Computed values

Calculations on Br<sub>6</sub>Ge<sub>2</sub>Sn (C2/m) with rev-vdW-DF2 yield an electron effective mass m* of 0.38 m_0.
Calculations on InO<sub>6</sub>V<sub>2</sub> (C2/m) (biaxial ε<sub>∥</sub> = +1.5%, (001) plane) with r²SCAN yield a net spin moment of 0.11 μ_B/atom.
Calculations on Fe6NO (R-3) with GGA-PBEsol yield a lowest q = 0 optical phonon frequency ν<sub>opt</sub> (minus sign if imaginary) of 135.0 1/cm.
Calculations on Bi<sub>6</sub>SeSn<sub>3</sub>Te<sub>11</sub> (Cm) with r2SCAN+rVV10 yield a cell volume per atom of 33.8 Å³ per atom.
With GGA-PBEsol, we obtain for Cr<sub>2</sub>Pd<sub>3</sub>Pt<sub>3</sub> (Fmmm) (moments aligned ferromagnetically) a cell volume per atom of 14.2 Å³ per atom.
Calculations on CrCu2Pd (Fm-3m) with GGA-PBEsol (remark: not the ground state) yield a cell volume per atom of 13.0 Å³ per atom.
Calculations on ordered SrS<sub>0.2</sub>Se<sub>0.8</sub> (Immm) (same cell size and shape as Ba<sub>5</sub>SSe<sub>4</sub>) with HSE yield a mean distance to the closest neighbouring atom of 3.268 Å and a mean bond length between the Sr site and its 6 nearest neighbours of 3.293 Å.
With HSE06+D3(BJ), we obtain for InOBr (Pmmn) a theoretical direct gap E<sub>g</sub>,dir of 3.632 eV.
Calculations on Cu3AgZn2Si2Se8 (C2) with MS-PBEl (remark: doubtful: it includes the strain energy of another functional's geometry) yield an E<sub>f</sub> of -0.31 eV per atom.
With HISS, we obtain for CaCu<sub>6</sub>GdLa (P6/mmm) (remark: doubtful: it includes the strain energy of another functional's geometry) a ΔE vs. P-6m2 order of 0.203 meV/atom.
With rVV10, we obtain for FePb2C6N6 (P-3) (remark: doubtful) a directional harmonic mean hole mass ⟨1/m<sub>h</sub>*⟩⁻¹ of 1.952 m_0.
With LAK, we obtain for Pb4GeSi7 (P3m1) (remark: doubtful: it includes the strain energy of another functional's geometry) an E<sub>f</sub> of 0.37 eV per atom.
With PBEsol+DMFT, we obtain for Ca3CoNb2O9 (P-3m1) a largest persistent d-electron local moment in the paramagnet of 2.794 μB and a max. d-shell μ<sub>inst</sub> of 2.842 μB.
With r²SCAN, we obtain for CuLa<sub>2</sub>LiO<sub>2</sub>S<sub>2</sub> (P-4m2) a directional harmonic mean hole mass ⟨1/m<sub>h</sub>*⟩⁻¹ of 0.867 m_0.
With r2SCAN+D3(BJ), we obtain for Bi<sub>2</sub>Sb<sub>2</sub>SeTe<sub>5</sub> (Cm) an E<sub>f</sub> of -0.22 eV per atom.
With HSEsol, we obtain for GaY<sub>3</sub>Zn<sub>2</sub> (P-3m1) a N(E) within ~0.2 eV of E<sub>F</sub> of 0.595 states/eV per atom.
Calculations on Ni<sub>4</sub>SbZr (F-43m) (biaxial ε<sub>∥</sub> = +1.2%, (001) plane) with GGA-PBEsol yield a net spin moment of 0.16 μ_B/atom.
With r2SCAN+D3(BJ), we obtain for CdBiO2F (P21/m) an E<sub>f</sub> of -1.68 eV per atom.
With PBEsol+SOC, we obtain for Ti4FeAl5 (P4/mmm) a N(E) within ~0.2 eV of E<sub>F</sub> of 0.924 states/eV per atom.
With r²SCAN, we obtain for FeNiPdPt (P2/m) a N(E) within ~0.2 eV of E<sub>F</sub> of 0.682 states/eV per atom, an average electron speed at the Fermi level of 4.128 10⁵ m/s, a spin polarisation in the vicinity of the Fermi level of -57.30 %, a Voigt–Reuss–Hill shear modulus of 86.30 GPa, a VRH Young's modulus of 227.1 GPa and a largest local spin magnetic moment μ<sub>spin</sub> of 3.348 μB.
Calculations on Sc<sub>3</sub>Y<sub>4</sub> (I4/mmm) with optB88-vdW yield a N(E) within ~0.2 eV of E<sub>F</sub> of 1.653 states/eV per atom.
Calculations on Au<sub>4</sub>Sc<sub>4</sub>SeTe<sub>7</sub> (R3m) with HSE yield a theoretical band-gap energy of 0.68 eV.
Calculations on MnP-type iridium monosilicide (ε_[010] = +4.5%, uniaxial) with r²SCAN yield a cell volume per atom of 14.4 Å³ per atom. In experiments on unstrained IrSi (Pnma), the volume is 13.99 Å³/atom (diffraction).
Calculations on La<sub>3</sub>NbO<sub>7</sub> (Cmcm) (+3.6% shear deformation between [001] and [100]) with MN15 yield a theoretical direct gap E<sub>g</sub>,dir of 6.387 eV.
With SevenNet-l3i5 (machine-learned potential), we obtain for CaO<sub>4</sub>Ru (I4<sub>1</sub>/amd) an E<sub>f</sub> of -1.59 eV per atom.
With PET-OMAD-S (machine-learned potential), we obtain for Mg4Ag3 (I4/mmm) an E<sub>f</sub> of -0.21 eV per atom.
Calculations on Y3Sc2Ga2N7 (I4/mmm) with PET-OMat-S+D3(BJ) (machine-learned potential) yield a lowest q = 0 optical phonon frequency ν<sub>opt</sub> (minus sign if imaginary) of -214.0 1/cm.
With r²SCAN, we obtain for Ge<sub>4</sub>TiYZr<sub>4</sub> (P4/m) a mass per unit volume of 6.693 g/cm³, a mean distance to the closest neighbouring atom of 2.737 Å, a lattice parameter a of 7.208 Å, a c lattice constant of 3.783 Å and a mean bond length between the Y site and its 4 nearest neighbours of 2.875 Å.
With HSE, we obtain for ilmenite-type cadmium metastannate a theoretical band-gap energy of 2.80 eV. Experimentally, it has a band gap of 3.07 eV (ilmenite).
Calculations on ClHN<sub>2</sub>Sr<sub>4</sub> (R-3m) with r²SCAN yield a theoretical direct gap E<sub>g</sub>,dir of 2.228 eV.
Calculations on Nb<sub>2</sub>Os<sub>3</sub>Sn<sub>2</sub> (R3m) with HSE yield a mass per unit volume of 13.40 g/cm³, a mean distance to the closest neighbouring atom of 2.670 Å, a lattice parameter a of 4.447 Å, a c lattice constant of 21.58 Å and a mean first-shell distance at the Os site of 2.860 Å.
Calculations on AlCoGe (Imma) with MACE-MPA-0 (machine-learned potential) yield a Voigt–Reuss–Hill shear modulus of 37.40 GPa, a VRH Young's modulus of 102.1 GPa, an ω<sub>max</sub>(Γ) of the simulation cell of 309.3 1/cm, a ΔE vs. P4/nmm order of -21.27 meV/atom, an isotropic Poisson ratio (VRH) of 0.365 and a longitudinal sound velocity v<sub>l</sub> (polycrystalline) of 5.464 km s⁻¹.